Computed values

Task: estimate the DFT (PBEsol) result for HoCsSe₂ (space group No. 166).
Answer: max. atomic spin moment ms 3.788 μB

Q: What does PBEsol+U give for EuLiTeF (space group No. 129)?
A: The max. atomic spin moment ms is 6.745 μB.

Q: What does PBEsol+U give for ErVS₄ (space group No. 141)?
A: The max. atomic spin moment ms is 2.983 μB.

Q: What does DFT (r2SCAN) give for MnCdSe₂ (space group No. 187) ((4,4) superlattice) (remark: not the ground state)?
A: The max. atomic spin moment ms is 4.398 μB.

Q: What does SOGGA give for CsMnBr₃ (space group No. 194) (remark: not the ground state)?
A: The max. atomic spin moment ms is 4.366 μB.
Experimentally, CsMnBr3 (P63/mmc) has an ordered moment of 3.3 μB (for Mn, neutron diffraction).

Q: What does DFT (r2SCAN) give for Y2Co3RuSi4 (space group P-4m2) (remark: doubtful)?
A: The max. atomic spin moment ms is 0.579 μB.

Q: What does PBEsol+U+SOC give for NdSeF (space group No. 129)?
A: The max. atomic spin moment ms is 2.818 μB and the maximum magnitude of the site-projected orbital moment is 1.912 μB.

Q: What does mTASK give for EuFCl (space group No. 129)?
A: The max. atomic spin moment ms is 6.755 μB.

Task: estimate the hybrid DFT (HSE06) result for ordered AmOBr₀.₅Cl₀.₅ (space group No. 11) ((2,2) superlattice).
Answer: max. atomic spin moment ms 5.972 μB

Task: estimate the DFT (PBEsol) result for V₄MoWMnFe (space group No. 6) ((2,2) superlattice) (remark: doubtful: the k-mesh, or the interpolation on it, may be too coarse).
Answer: max. atomic spin moment ms 0.147 μB

Task: estimate the r²SCAN0 result for MgMnMo2O8 (space group P2) (1 + 1 superlattice).
Answer: max. atomic spin moment ms 4.530 μB

Task: estimate the hybrid DFT (HSE06) result for Cr₃Fe₃N₂ (space group No. 150) ((1,1) superlattice).
Answer: max. atomic spin moment ms 2.952 μB